Calculated properties

1. zinc-blende cadmium(II) selenide in F-43m, no. 216: WC bulk modulus 53 GPa [observed: CdSe (P63mc): bulk modulus 54 GPa (polycrystal, 298 K)]
2. ScAl2N3 in P3m1, on the lattice of GaAl2N3: HSE06 calculated smallest direct gap 4.309 eV
3. MgCdSe2 in P3m1: PBEsol volume 27.2 Å³ per atom
4. LaH<sub>2</sub>F in P6/mmm, no. 191, +1% uniaxial strain parallel to [11-20]: PBEsol (remark: without LO-TO splitting) highest zone-center phonon frequency 1118 cm⁻¹
5. ordered W<sub>0.5</sub>Mo<sub>0.5</sub>N in P-6m2, no. 187, +3.6% [11-20]/[0001] shear strain: PBE density of states within about 0.2 eV of the Fermi level 0.449 states/eV per atom, energy relative to the unstrained cell 10.61 meV/atom, shear stress 9.502 GPa
6. GeSi<sub>2</sub>O<sub>6</sub> in C222, no. 21, uniaxial ε_[010] = +3%, ε<sub>⊥</sub> = 0: PBE mean electron effective mass 0.53 electron masses
7. InGa3Se4 in Cm, +0.8% biaxial strain in the (100) plane: rev-vdW-DF2 (remark: doubtful: the gap is so narrow that the bands may be inverted) hole mass (harmonic mean over directions) 0.096 m_e
8. Al (aluminium): MEAM (force field) elastic Debye temperature 431.8 K [observed: Debye temperature 428 K (fcc)]
9. NaLiO in I4/mmm: PBEsol (remark: doubtful: it includes the strain energy of another functional's geometry) energy relative to the F-43m structure 1.78 meV/atom
10. Li<sub>2</sub>ClF in P4/mmm, no. 123: PET-MAD-S 1.6 (machine-learned potential) volume 12.9 Å³ per atom
11. YIn<sub>2</sub>N<sub>3</sub> in Immm, no. 71: PET-OMat-S (machine-learned potential) volume 13.6 Å³ per atom
12. GaInN2 in R-3m, -1.2% biaxial strain in the (0001) plane: HSE06@PBE calculated smallest direct gap 1.834 eV [observed: In0.5Ga0.5N (alloy, wurtzite, P63mc): band gap 1.75 eV (film, 295 K, optical absorption)]